Compound, Symmetry, Case, Method, Remark, Result, observed
vanadium niobium oxide VNbO₄, Cmmm, -, SCAN, -, "near-Fermi-level density of states (DOS, window half-width ≈ 0.2 eV) 0.385 states/eV per atom; spin polarisation of the electronic states near the Fermi level 83.15 %; largest local magnetic moment (spin contribution) 1.650 Bohr magnetons", -
ordered Hf₀.₅Ti₀.₅S₂, -, atomically thin sheet, hybrid DFT (HSE06), -, calculated lowest direct bandgap 1.260 eV, -
Ga2SeS, P-6m2, -1.5% biaxial strain in the (0001) plane, PBEsol+D3, without LO-TO splitting, highest-frequency Γ mode without LO–TO splitting 367 cm^-1, "unstrained GaSe0.5S0.5 (alloy, layered hexagonal, P63/mmc): highest zone-centre phonon 340 cm⁻¹ (Raman spectroscopy)"
FeGeSi, Fmmm, -1.5% isotropic strain within the (001) plane, DFT (PBEsol), -, cell volume per atom 12.6 Å³ per atom, -
AuCd4, Ccce, -, LDA (VWN), doubtful, "near-Fermi-level density of states (DOS, window half-width ≈ 0.2 eV) 0.324 states/eV per atom", -
molybdenum vanadium sulfide MoVS₄, P6̄m2, -3.6% isotropic strain within the (0001) plane, hybrid DFT (HSE06), -, largest local magnetic moment (spin contribution) 0.929 Bohr magnetons, -
magnesium cadmium zinc sulfide Mg₃Cd₃Zn₂S₈, C2/m, -, DFT (r2SCAN), doubtful, electron effective mass m* 0.29 m₀, -
InTeI, -, "atomically thin sheet, uniaxial strain of +0.75% parallel to the shortest primitive vector", DFT (PBE), -, calculated band gap Eg 1.95 eV, -
GeSb₂S₄, I4̄m2, -, DFT-LDA, doubtful: it includes the strain energy of another functional's geometry, ΔHf -0.28 eV per atom, -
sodium tantalum niobium oxide Na₂TaNbO₆, Fm3̄m, -, SevenNet-l3i5 (machine-learned potential), -, ΔHf -2.51 eV per atom, -
S, P3₁21, -, DFT (PBE), doubtful, cell volume per atom 32.3 Å³ per atom, "S (Fddd): volume 25.76 Å³/atom (298 K, diffraction)"
ordered Si₀.₅Ge₀.₅, Pmma, -, DFT (PBEsol), -, a 3.918 Å; unit-cell edge length b 3.923 Å; lattice parameter c 5.531 Å; density ρ 3.935 g/cm³; mean nearest-neighbour distance 2.381 Å; shortest Ge–X distance (X in the first shell) 2.398 Å, -
anti-Ruddlesden-Popper Ca₄Sb₂O, -, +0.8% isotropic strain within the (001) plane, GLLB-SC, -, hole eff. mass (directional harmonic avg.) 0.331 m₀, -
cesium iron sulfide CsFeS₂, Immm, uniaxial strain ε = +0.5% along [010], DFT (r2SCAN), -, a 5.461 Å; unit-cell edge length b 7.235 Å; lattice parameter c 12.04 Å; density ρ 3.530 g/cm³; mean nearest-neighbour distance 2.550 Å; shortest S–X distance (X in the first shell) 2.228 Å, "CsFeS2 (Immm): a = 5.42, b = 7.13, c = 11.92 Å (diffraction, on the paper's own axes); unstrained CsFeS2 (Immm): density 3.64 g/cm³ (X-ray density, X-ray diffraction)"
TiGeSe4, P2/m, -, rVV10, -, mean Ge-site bond distance (CN = 6) 2.649 Å, -
Mg2Cd2CaZnSe6, Cm, -, DFT (r2SCAN), -, static dielectric constant κ 8.3, -